NaMnF4 (P21/c): theory against experiment

### Curie-Weiss temperature
| source | value | notes |
|---|---|---|
| r2SCAN+U | 40 K | calculated |
| experiment | -19 K | powder, magnetic susceptibility |

### Volume
| source | value | notes |
|---|---|---|
| r2SCAN+U+rVV10 | 12.62 Å³/atom | calculated |
| r2SCAN+U | 12.84 Å³/atom | calculated |
| PET-OMat-S (machine-learned potential) | 13.62 Å³/atom | calculated |
| r2SCAN meta-GGA | 12.79 Å³/atom | calculated |
| GGA-PBE | 13.64 Å³/atom | calculated |
| PBE+U | 13.63 Å³/atom | calculated |
| MACE-MPA-0 (machine-learned potential) | 13.79 Å³/atom | calculated |
| r2SCAN+rVV10 | 11.97 Å³/atom | calculated |
| HSE06 hybrid DFT | 13.14 Å³/atom | calculated |
| experiment | 12.78 Å³/atom | diffraction |